Cu2OCl2 (Fddd): theory against experiment

### Formation energy
| source | value | notes |
|---|---|---|
| r²SCAN | -0.756 eV/atom | calculated |
| r²SCAN+rVV10 | -0.795 eV/atom | calculated |
| r²SCAN+U | -0.775 eV/atom | calculated |
| PBEsol | -0.56 eV/atom | calculated |
| experiment | -384.6 kJ/mol, or -0.7973 eV/atom | formation enthalpy, 298 K |
| experiment | -90 kcal/mol, or -0.781 eV/atom | formation enthalpy, single crystal, 298 K |
| experiment | -384.65 kJ/mol, or -0.79733 eV/atom | formation enthalpy, 298 K |

### Volume
| source | value | notes |
|---|---|---|
| r²SCAN | 17.65 Å³/atom | calculated |
| r²SCAN+U | 17.64 Å³/atom | calculated |
| PBEsol | 17.59 Å³/atom | calculated |
| r²SCAN+rVV10 | 17.01 Å³/atom | calculated |
| experiment | 17.32 Å³/atom | 293 K, diffraction |
| experiment | 17.38 Å³/atom | diffraction |

### Density
| source | value | notes |
|---|---|---|
| r²SCAN | 4.03 g/cm³ | calculated |
| PBEsol | 4.041 g/cm³ | calculated |
| r²SCAN+U | 4.03 g/cm³ | calculated |
| r²SCAN+rVV10 | 4.18 g/cm³ | calculated |
| experiment | 4080 kg/m³, or 4.08 g/cm³ | - |